DFT results

| crystal | space group | method | volume per atom [Å3/atom] | experiment |
|---|---|---|---|---|
| SiH2SeS | P1 | r2SCAN+rVV10 | 18 | - |
| Hf₃B₃C | Cmcm, orthorhombic | DFT (r2SCAN) | 12 | - |
| Sr₂NiRuIn₄ | Amm2, orthorhombic | DFT (r2SCAN) | 24 | - |
| CaMg₃Ni₈ | R3m, rhombohedral | DFT (r2SCAN) | 13 | - |
| (NH3OH)Cl | P21/c | r2SCAN+rVV10 | 9 | volume 9.60 Å³/atom (100 K, diffraction) |
| CuFeAlO4 | P21 | r2SCAN+U | 10 | - |
| Ti₄Rh₃ | R3̄, rhombohedral | DFT (r2SCAN) | 15 | - |
| Li₄P₂O₇ | C2/c, monoclinic | DFT (r2SCAN) | 11 | Li4P2O7 (P21/c): volume 10.96 Å³/atom (diffraction) |
| Rb₄Nb₂Si₈O₂₃ | P1̄, triclinic | DFT (r2SCAN) | 15 | - |
| Cs₂NbOF₅ | I4mm, tetragonal | DFT (r2SCAN) | 22 | - |
| NaNpMo2O8 | I-4 | DFT (r2SCAN) | 13 | - |
| Ti₆IrP₂ | P6̄2m, hexagonal | DFT (r2SCAN) | 15 | - |